First-principles data

Calculations on HfAg5 (space group P4/mmm) (+2% biaxial strain in the (001) plane, other dimensions held) with MACE-MPA-0 (machine-learned potential) yield a total energy per atom referenced to zero strain of 7.432 meV atom⁻¹ and an average in-plane stress (tensile positive) of 3.019 GPa.

Calculations on Zr2N (space group Pnnm) with HSE12s+SOC yield a calculated band gap E_g of 0.0 eV.

With r²SCAN, we obtain for ordered InP₀.₈As₀.₂ (space group #119) a conduction-band effective mass of 0.06 mₑ.

Calculations on TiCuZnAl (space group #216) (at the lattice parameters of TiPdZnAl) with GGA-PBEsol yield a bulk resistivity at room temperature of 27 uOhm cm.

Calculations on ordered ScTe₀.₅Se₀.₅ (space group #187) (uniaxial [0001] strain of +3%) with r²SCAN yield a phonon-induced electrical resistivity parallel to the basal plane at 300 K of 58.73 uOhm cm, a c-axis electron-phonon resistivity at 300 K of 46.45 uOhm cm, a λ of 0.346 and a conduction-electron mean free path at 300 K of 4.223 nm.

With r²SCAN, we obtain for RaMg2SeS2 (space group Immm) (remark: without LO-TO splitting) a highest optical phonon frequency at Γ of 306 cm-1.

Calculations on K2H6SiO6 (space group R-3) with MACE-MPA-0 (machine-learned potential) yield an atomic volume of 10 Å3/atom.

Calculations on Hf3ZrIn2 (space group P-3m1) with PET-OMAD-S (machine-learned potential) yield a bulk elastic modulus of 105 GPa.

Calculations on NaAgCdGeSe₄ (space group #82) with PET-MAD-S 1.6 (machine-learned potential) yield a Hill shear modulus of 8.95 GPa, a modulus of elasticity (Hill average) of 24.85 GPa, an elastic constant C11 of 55.68 GPa, an elastic constant C12 of 34.08 GPa, an elastic constant C13 of 34.11 GPa and an elastic constant C33 of 35.06 GPa.

Calculations on BaMgS₂O₈ (space group #148) (+2.4% biaxial strain in (10-10), no Poisson relaxation) with HSE12 yield a calculated band gap E_g of 8.4 eV.

Calculations on CsCl-type TiIr with DFT-LDA yield a calculated band gap E_g of 0.0 eV. As measured, TiIr (phase not stated) has a band gap of 0 eV (a metal, no gap).

With evGW@r²SCAN, we obtain for AgAlO2 (space group Pna21) (+1.5% uniaxial strain along [001]) a calculated band gap E_g of 3.1 eV. As measured, unstrained AgAlO2 (Pna21) has a band gap of 2.95 eV (powder).

Calculations on Ba₂NBr (space group #166) with PET-OMat-S+D3(BJ) (machine-learned potential) yield an average lattice thermal conductivity at 300 K of 1.674 W/m·K, a 300 K lattice thermal conductivity (LTC) transverse to the c axis of 1.794 W/m·K, a lattice thermal conductivity κ_L along c at 300 K of 1.435 W/m·K and a Tr(κ_L)/3 at 300 K with zero isotopic mass variance of 1.679 W/m·K.

Calculations on Mg₄GeSiO₈ (space group #156) with TASK yield a conduction-band effective mass of 0.54 mₑ.

Calculations on La₂Ni₃Ge (space group #187) (biaxial ε_∥ = -1%, (0001) plane) with GGA-PBEsol yield a lowest zone-centre optic mode frequency (negative when imaginary) of 75.86 cm-1.

With GGA-PBEsol, we obtain for Cu2CdSiS4 (space group Pmn21) (+1.5% uniaxial strain along [010]) (remark: doubtful) a mean clamped-ion dielectric constant of 7.817 and a polarization-averaged long-wavelength refractive index of 2.796.

With GGA-PBEsol, we obtain for Cs₂SrZn₂S₄ (space group #12) a bulk elastic modulus of 28 GPa.

Calculations on TiInSi (space group #63) with HSE yield an atomic volume of 17 Å3/atom.

With BEEF-vdW, we obtain for RuNiGaAl (space group #47) a N(E) within ~0.2 eV of E_F of 0.333 states/eV per atom, a Fermi velocity averaged over the Fermi surface of 5.007 10⁵ m/s, an orientationally averaged unscreened plasma frequency of 4.696 eV and a ⟨ρλ⟩ (orientational average) of 15.24 10⁻¹⁶ Ω m².

With MS2, we obtain for Li₂MgZnAs₂ (space group #115) ((1,1) superlattice) a formation energy from the elements of -0.6 eV/atom.

With HSE, we obtain for InGa₃PSb₂As (space group #25) (uniaxial [001] strain of -2%) an atomic volume of 26 Å3/atom.

Calculations on CdZn₅S₄Te₂ (space group #8) with DD-r²SCANH yield a calculated min. direct gap of 2.203 eV.

With GGA-PBEsol, we obtain for Pb₂Hg₄Se₃S₃ (space group #1) (biaxial ε_∥ = +3%, (001) plane) an atomic volume of 29 Å3/atom.

With HSE03+SOC, we obtain for CaLaIrCu (space group #156) a N(E) within ~0.2 eV of E_F of 0.568 states/eV per atom and a Fermi velocity averaged over the Fermi surface of 4.219 10⁵ m/s.